We ran a learned potential (on structures that it relaxed and DFT didn't) on antifluorite sodium monosulfide (No. 225) (ion: Na, by: vacancy, directions: 1) and found that its Na vacancy migration barrier from a machine-learned potential is 0.31 eV.
When Fe2P-type Pt2Ge (P-62m) (no spin) is calculated with r²SCAN, the D_calc is 16.55 g/cm^3, the E_coh is 5.44 eV atom⁻¹ and the DOS at the Fermi level is 0.19 per eV per atom.
When potassium iron disulfide (No. 122) is calculated with r2SCAN linear response, Monte Carlo, the linear-response Néel temperature T_N is 1016 K. In experiments on KFeS2 (C2/c), the Néel temperature is 250 K (by neutron diffraction and heat capacity).
We ran HSE on thallium(I) orthoborate (No. 176) and found that its computed E_g^dir is 2.24 eV.
We ran r2SCAN+rVV10 on FeMnRbS3 (No. 20) and found that its largest atomic magnetic moment is 3.52 μ_B, its saturation magnetic polarisation J_s is 0.00 T and its energy by which FM order is favored over the best competing order is -584 meV per magnetic atom.
We ran r²SCAN on NaYTe2 (R3m) and found that its D_calc is 4.68 g/cm^3 and its E_coh is 3.99 eV atom⁻¹.
When GdTaOs2 (Fm-3m) is calculated with r²SCAN, the bulk elastic modulus is 211 GPa.
We ran r²SCAN on Li2SrEuBi2 (P-3m1) (remark: the magnetic order is undecided) and found that its largest atomic magnetic moment is 6.96 μ_B, its saturation magnetic polarisation J_s is 0.00 T and its energy by which FM order is favored over the best competing order is 0.0 meV per magnetic atom.
When Mn5O8 (No. 12) is calculated with HSE, the HSE06 band gap is 1.83 eV.
We ran r²SCAN on CuNI (No. 58) and found that its formation energy from the elements is -0.14 eV atom⁻¹.
When Th3Si4 (Immm) is calculated with r²SCAN, the magnetic moment is 0.00 μ_B/atom.
When ZnPb2F6 (No. 41) is calculated with r2SCAN+rVV10, the computed bandgap energy is 4.46 eV.
We ran r²SCAN on Sn2Ni2Ba (No. 129) (non-spin-polarized) and found that its mean atomic volume is 22.2 Å³/atom.
When Ni5Fe4Si3 (No. 44) is calculated with r²SCAN, the largest atomic magnetic moment is 2.96 μ_B, the saturation magnetic polarisation J_s is 1.08 T, the absolute DOS spin polarization at E_F is 30 % and the energy by which FM order is favored over the best competing order is 9 meV per magnetic atom.
When CdPbPo2 (P212121) is calculated with r2SCAN+rVV10, the formation energy from the elements is -0.26 eV atom⁻¹.
We ran G0W0@r2SCAN (with r2SCAN's spin-orbit coupling added) on LaRbSe2 (No. 166) and found that its computed smallest direct gap from G0W0 with spin-orbit coupling is 3.89 eV and its computed difference between the direct and fundamental band gaps (G0W0+SOC) is 0.41 eV.
When Gd2C3N6 (No. 12) is calculated with r2SCAN+rVV10, the magnetic moment is 0.00 μ_B/atom.
When IrCuS4 (No. 14) (non-spin-polarized) is calculated with r²SCAN, the D_calc is 6.75 g/cm^3, the E_coh is 4.14 eV atom⁻¹ and the DOS at the Fermi level is 0.199 per eV per atom.
We ran GGA-PBE on ZnBaAsH (No. 156) and found that its D_calc is 5.52 g/cm^3, its decomposition energy (negative if stable) is -98 meV/atom and its E_coh is 2.78 eV atom⁻¹.
We ran r2SCAN+rVV10 on Rb3CO3F (No. 167) and found that its magnetic moment is 0.00 μ_B/atom.
When NiVRbAs2 (No. 129) is calculated with r²SCAN, the mean atomic volume is 22.7 Å³/atom.
When Ag6Te (No. 123) is calculated with r2SCAN+rVV10, the D_calc is 9.24 g/cm^3, the decomposition energy (negative if stable) is 79 meV/atom, the E_coh is 3.03 eV atom⁻¹ and the DOS at the Fermi level is 0.29 per eV per atom.
When Fe2VO4 (Imma) is calculated with HSE, the HSE06 band gap is 1.46 eV.
When rock-salt ScSb (Fm-3m) is calculated with the RPA on formation and cohesion (on PBE's orbitals), the RPA energy of formation ΔE_f is -1.05 eV atom⁻¹ and the cohesive energy in the random-phase approximation is 4.23 eV atom⁻¹. Experiment gives it a formation enthalpy of -224 kJ/mol (298 K, direct synthesis calorimetry) and a cohesive energy of 774 kJ/mol (heats of formation).